{"formula": "BaCaZn", "sg": "I4mm", "xc": "DFT-PBEsol", "elastic stiffness coefficient c13 [GPa]": 12.64, "elastic stiffness coefficient c33 [GPa]": 31.55, "elastic stiffness coefficient c44 [GPa]": 13.70, "orientationally averaged unscreened plasma frequency [eV]": 3.599, "intraband plasma frequency ωp (E ∥ ab) [eV]": 3.679, "Drude plasma frequency for light polarized along c [eV]": 3.434}
{"formula": "Mg4LaY", "sg": "F-43m", "case": "-4.5% biaxial strain in the (110) plane", "xc": "MS-PBEl", "density of states N(E) averaged over approximately EF ± 0.2 eV [states/eV per atom]": 0.928, "strain energy [meV per atom]": 28.21, "avg. in-plane stress (+ = tension) [GPa]": -3.834}
{"formula": "AlC2SbZr4", "sg": "P-6m2", "xc": "mBEEF", "ΔEf [eV atom⁻¹]": -0.84}
{"formula": "β-N4Si3", "xc": "PET-MAD-S 1.6 (machine-learned potential)", "isotropic average of the lattice thermal conductivity tensor at room temperature [W/m-K]": 165.1, "κL (⊥ c, 300 K) [W/m-K]": 109.4, "lattice thermal conductivity in the c direction at room temperature [W/m-K]": 276.3, "κl,avg (300 K, no isotope scattering) [W/m-K]": 172.9, "observed": "thermal conductivity 0.3 W/(cm K), or 30 W/(m K) (β, ceramic, 298 K, hot-pressed), thermal conductivity 69 W/(m K) (in the basal plane, 300 K), thermal conductivity 180 W/(m K) (along c, 300 K)"}
{"formula": "Ga6NP4As", "sg": "P3m1", "xc": "GFN1-xTB (tight binding)", "GH [GPa]": 35.44, "polycrystalline Young's modulus (Hill) [GPa]": 90.64, "elastic stiffness coefficient c11 [GPa]": 122.3, "elastic stiffness coefficient c12 [GPa]": 47.76, "elastic stiffness coefficient c13 [GPa]": 35.69, "elastic stiffness coefficient c33 [GPa]": 132.0}
{"formula": "BaCu3Rh2", "sg": "P6/mmm", "case": "lattice fixed to that of BaRh2Zn3", "xc": "DFT-HSE06", "theoretical bandgap [eV]": 0.00}
{"formula": "Al5Pt4Rh", "sg": "P4/m", "xc": "DFT-HSE06", "theoretical bandgap [eV]": 0.00}
{"formula": "InSbSe3", "sg": "P21/m", "xc": "mBJ", "electron effective mass [m_0]": 0.23}
{"formula": "ordered PtI0.5Br1.5", "sg": "P1", "xc": "DFT-r2SCAN", "volume [Å^3/atom]": 30.6}
{"formula": "IrRhCdGa", "sg": "F-43m", "xc": "DFT-PBEsol", "volume [Å^3/atom]": 14.9}
{"formula": "NaPbCl3", "sg": "Pm", "xc": "DFT-r2SCAN", "remark": "doubtful", "orientationally averaged effective hole mass (harmonic average) [m_0]": 1.604}
{"formula": "MnO3Sr2", "sg": "Immm", "case": "uniaxial strain ε = -1% along [010]", "xc": "r²SCAN+rVV10", "magnetization M [Bohr magnetons per atom]": 0.58}
{"formula": "LiAlSiSe4", "sg": "I-4", "xc": "AM05", "electron effective mass [m_0]": 0.77}
{"formula": "Al5GaN5P", "sg": "R3", "xc": "DFT-PBEsol", "elastic stiffness coefficient c13 [GPa]": 85.80, "elastic stiffness coefficient c33 [GPa]": 304.0, "elastic stiffness coefficient c44 [GPa]": 79.37, "Poisson's ratio from the Hill-averaged bulk and shear moduli": 0.268, "Vickers hardness HV from an empirical formula [GPa]": 13.77, "longitudinal sound speed in the polycrystalline material [km s⁻¹]": 9.012}
{"formula": "Al3BNP3", "sg": "Cm", "case": "at 2 GPa", "xc": "MACE-MPA-0 (machine-learned potential)", "volume [Å^3/atom]": 15.4}
{"formula": "HfMn2Pt9", "sg": "P-3m1", "xc": "DFT-r2SCAN", "magnetization M [Bohr magnetons per atom]": 0.79}
{"formula": "HfMgZn", "sg": "I4mm", "xc": "DFT-HSE06", "theoretical bandgap [eV]": 0.00}
{"formula": "N3NbTaV", "sg": "Cm", "xc": "PET-OMAD-S (machine-learned potential)", "bulk modulus B [GPa]": 307}
{"formula": "CuH2K", "sg": "I-42d", "xc": "mBJ", "electron effective mass [m_0]": 0.51}
{"formula": "LiRhSbY", "sg": "F-43m", "case": "lattice fixed to that of LiScRhSb", "xc": "DFT-r2SCAN", "theoretical bandgap [eV]": 1.11}
{"formula": "CdHg4Se3Te2", "sg": "Imm2", "xc": "DFT-PBEsol", "GH [GPa]": 13.71, "polycrystalline Young's modulus (Hill) [GPa]": 37.50, "Poisson's ratio from the Hill-averaged bulk and shear moduli": 0.367, "longitudinal sound speed in the polycrystalline material [km s⁻¹]": 2.942, "vt (polycrystal) [km s⁻¹]": 1.348, "θD from elastic constants [K]": 144.0}
{"formula": "ordered SnPbS0.5SeTe0.5", "sg": "Pmm2", "xc": "DFT-PBEsol", "ΔEf [eV atom⁻¹]": -0.42}
{"formula": "CsIrO2", "sg": "P-3m1", "xc": "DFT-PBEsol", "ΔEf [eV atom⁻¹]": -0.76}
{"formula": "AlIn2Sc", "sg": "P4/mmm", "xc": "vdW-DF2", "density of states N(E) averaged over approximately EF ± 0.2 eV [states/eV per atom]": 0.528, "GH [GPa]": 17.63, "polycrystalline Young's modulus (Hill) [GPa]": 46.85, "elastic stiffness coefficient c11 [GPa]": 73.29, "elastic stiffness coefficient c12 [GPa]": 31.11, "elastic stiffness coefficient c13 [GPa]": 32.16}
{"formula": "BaSe3", "sg": "Aea2", "xc": "PBEsol+SOC", "theoretical bandgap [eV]": 0.44, "observed": "BaSe3 (P-421m): band gap 1.6 eV (powder, optical absorption edge)"}
{"formula": "AlRu3Ti2", "sg": "P4/mmm", "xc": "DFT-r2SCAN", "remark": "without LO-TO splitting", "highest phonon wavenumber at q = 0 (without LO–TO splitting) [cm-1]": 373}
{"formula": "Sc2Co5NiB4", "sg": "Cmmm", "xc": "DFT-HSE06", "ΔEf [eV atom⁻¹]": -0.33}
{"formula": "AlNbO4", "sg": "F-43m", "case": "at 8 GPa", "xc": "DFT-r2SCAN", "lowest zone-centre optic mode frequency (negative when imaginary) [cm-1]": -155.2, "one-third of the trace of the high-frequency dielectric tensor": 2.227, "long-wavelength refractive index n∞ averaged over polarisation directions": 1.492, "double refraction (ne − no)": 0.000}
{"formula": "ordered PbS0.5Se0.25Te0.25", "sg": "I-4m2", "xc": "r²SCAN+SOC", "remark": "doubtful: the gap is so narrow that the bands may be crossed or inverted", "theoretical bandgap [eV]": 0.07}
{"formula": "HfN2Sc2", "sg": "Immm", "xc": "DFT-r2SCAN", "remark": "without LO-TO splitting", "highest phonon wavenumber at q = 0 (without LO–TO splitting) [cm-1]": 544}
{"formula": "Zr2SSe2Te", "sg": "P3m1", "xc": "DFT (LDA)", "volume [Å^3/atom]": 23.7}
{"formula": "ordered AlP0.25As0.5Sb0.25", "sg": "P-4m2", "xc": "r²SCAN+D3(BJ)", "ΔEf [eV atom⁻¹]": -0.50}